DFT results

Mg2Ti3Ag (P4/mmm) by r²SCAN+D3(BJ)-ATM (remark: doubtful) -> density of electronic states g(E) within roughly 0.2 eV on either side of the Fermi level 0.595 states/eV per atom, near-E_F spin polarization 4.76 %, maximum spin magnetic moment on a single atom 1.185 μ_B
Pb2Cu2ScCa (P-3m1), +1% biaxial strain in the (0001) plane by r²SCAN -> density of electronic states g(E) within roughly 0.2 eV on either side of the Fermi level 0.435 states/eV per atom, average in-plane stress (tensile positive) 0.937 GPa
MgHfIrAl (F-43m), on the lattice of MgHfIrGa by BLYP -> density of electronic states g(E) within roughly 0.2 eV on either side of the Fermi level 0.351 states/eV per atom, mean Fermi velocity ⟨v_F⟩ 3.597 10⁵ m/s
W2RuNi (Pmm2), -1% uniaxial strain along [001] by r²SCAN-L (remark: doubtful: the average over energy may be far from the value at the Fermi level itself, and can even change the other way) -> density of electronic states g(E) within roughly 0.2 eV on either side of the Fermi level 0.918 states/eV per atom
PdSrSi3 (I4mm) by AM05 -> density of electronic states g(E) within roughly 0.2 eV on either side of the Fermi level 0.323 states/eV per atom
ZnPd3Mg2 (P4/mmm) by PBEsol -> density of electronic states g(E) within roughly 0.2 eV on either side of the Fermi level 0.276 states/eV per atom, G_VRH 48.68 GPa, Hill-averaged Young's modulus 128.7 GPa, C11 186.2 GPa, C12 74.85 GPa, C13 105.5 GPa
MoTa4 (R-3m), +1.5% uniaxial strain along [11-20] by TPSS -> density of electronic states g(E) within roughly 0.2 eV on either side of the Fermi level 1.067 states/eV per atom
CuCo2Ti3 (P4/mmm), -3% biaxial strain in the (001) plane by r²SCAN+SOC -> density of electronic states g(E) within roughly 0.2 eV on either side of the Fermi level 0.783 states/eV per atom, maximum spin magnetic moment on a single atom 1.328 μ_B, maximum absolute m_orb over all atomic sites 0.040 μ_B
PbGe2 (P-3m1) by HSE06 -> density of electronic states g(E) within roughly 0.2 eV on either side of the Fermi level 0.095 states/eV per atom
TaNiSi (F-43m), +2% biaxial strain in the (001) plane, other dimensions held by r²SCAN -> density of electronic states g(E) within roughly 0.2 eV on either side of the Fermi level 0.722 states/eV per atom, mean Fermi velocity ⟨v_F⟩ 3.845 10⁵ m/s, unscreened plasma energy averaged over polarisation directions 4.573 eV, Drude plasma frequency for light polarized in the basal plane 4.557 eV, unscreened plasma frequency along c 4.605 eV, ⟨ρλ⟩ (orientational average) 9.810 10⁻¹⁶ Ω m²
AuIrHf4 (P4/mmm) by WC -> density of electronic states g(E) within roughly 0.2 eV on either side of the Fermi level 0.504 states/eV per atom
NiRu2W (P4/mmm) by PBEsol -> density of electronic states g(E) within roughly 0.2 eV on either side of the Fermi level 0.595 states/eV per atom, mean Fermi velocity ⟨v_F⟩ 4.557 10⁵ m/s, G_VRH 167.0 GPa, Hill-averaged Young's modulus 426.3 GPa, C11 490.5 GPa, C12 193.5 GPa
Zn3Zr2Si (Pmm2), on the lattice of Zr2Zn3Ga by SG4 -> density of electronic states g(E) within roughly 0.2 eV on either side of the Fermi level 0.429 states/eV per atom
L12 Ir3Ta by r²SCAN -> density of electronic states g(E) within roughly 0.2 eV on either side of the Fermi level 0.315 states/eV per atom, mean Fermi velocity ⟨v_F⟩ 6.595 10⁵ m/s, unscreened plasma energy averaged over polarisation directions 5.384 eV, ⟨ρλ⟩ (orientational average) 13.78 10⁻¹⁶ Ω m²
Lu2LaNO2 (P-3m1) by r²SCAN -> density of electronic states g(E) within roughly 0.2 eV on either side of the Fermi level 0.129 states/eV per atom, unscreened plasma energy averaged over polarisation directions 3.197 eV, Drude plasma frequency for light polarized in the basal plane 3.487 eV, unscreened plasma frequency along c 2.519 eV, ⟨ρλ⟩ (orientational average) 33.53 10⁻¹⁶ Ω m², in-plane ρ_0 × λ (⊥ c) 28.94 10⁻¹⁶ Ω m²
Ni2HfSi2 (I4/mmm) by LDA -> density of electronic states g(E) within roughly 0.2 eV on either side of the Fermi level 0.509 states/eV per atom
Sn7Si (R3m), +1.5% biaxial strain in the (11-20) plane by r²SCAN -> density of electronic states g(E) within roughly 0.2 eV on either side of the Fermi level 0.050 states/eV per atom, E_strained − E_unstrained 4.481 meV/atom, average in-plane stress (tensile positive) 1.382 GPa
NbVC2 (P-6m2), on the lattice of TaNbC2 by HISS -> density of electronic states g(E) within roughly 0.2 eV on either side of the Fermi level 0.494 states/eV per atom, mean Fermi velocity ⟨v_F⟩ 5.128 10⁵ m/s
ThCr2Si2-type Co2LaP2, at 6 GPa by r²SCAN+rVV10 -> density of electronic states g(E) within roughly 0.2 eV on either side of the Fermi level 0.563 states/eV per atom, near-E_F spin polarization 23.53 %, maximum spin magnetic moment on a single atom 0.666 μ_B; vs experiment: Co2LaP2 (I4/mmm) at ambient pressure: ordered moment = 0.46 μB (single crystal, for Co, 2 K, spontaneous magnetisation per Co)
Cr3Si-type PtTi3 by LDA -> density of electronic states g(E) within roughly 0.2 eV on either side of the Fermi level 1.192 states/eV per atom
TaSiSb (P4/nmm) by HSEsol -> density of electronic states g(E) within roughly 0.2 eV on either side of the Fermi level 0.158 states/eV per atom
AlTaTi2 (Fm-3m) by LAK -> density of electronic states g(E) within roughly 0.2 eV on either side of the Fermi level 1.033 states/eV per atom, mean Fermi velocity ⟨v_F⟩ 3.216 10⁵ m/s
K2NaAgF6 (Fm-3m), on the lattice of K2NaCuF6 by PBEsol (remark: doubtful: a missing or small moment may come from starting with too little spin, or none) -> density of electronic states g(E) within roughly 0.2 eV on either side of the Fermi level 0.869 states/eV per atom
ZnLiCsF6 (P312), +4.5% shear strain between [11-20] and [1-100] by r²SCAN+SOC -> density of electronic states g(E) within roughly 0.2 eV on either side of the Fermi level 1.100 states/eV per atom, E_strained − E_unstrained 0.826 meV/atom, tangential stress 0.383 GPa